Mo$_{2}$NbPt (space group P4/mmm) by LAK -> density of electronic states g(E) within roughly 0.2 eV on either side of the Fermi level 0.952 states/eV per atom, mean magnitude of the group velocity on the Fermi surface 4.955 10⁵ m/s
Hf$_{4}$Mn (space group I4/m) by r2SCAN -> density ρ 12.97 g cm⁻³, average nearest-neighbor distance 2.716 Å, unit-cell edge length a 7.805 Å, c 3.231 Å, average Hf-site bond length (14 nearest neighbors) 3.179 Å
O$_{6}$PdY$_{2}$Zn (space group R$\bar{3}$) by r2SCAN -> electron effective mass 2.19 m_0
Br$_{6}$Li$_{2}$PTl (space group R$\bar{3}$) by r2SCAN -> formation enthalpy -1.09 eV atom⁻¹
ClF$_{5}$Pb$_{2}$ (space group I4mm) by PET-MAD-S 1.6 (machine-learned potential) -> atomic volume 24.7 Å³/atom
BiGaGe$_{3}$Te$_{6}$ (space group R3m) by rVV10 -> atomic volume 30.6 Å³/atom
β-HgS (space group F$\bar{4}$3m) by PET-OMAD-S (machine-learned potential) -> atomic volume 25.3 Å³/atom; vs expt.: volume = 25.05 Å³/atom (diffraction)
As$_{4}$BeMgSn$_{2}$ (space group I$\bar{4}$2m) by PBE0 -> atomic volume 24.5 Å³/atom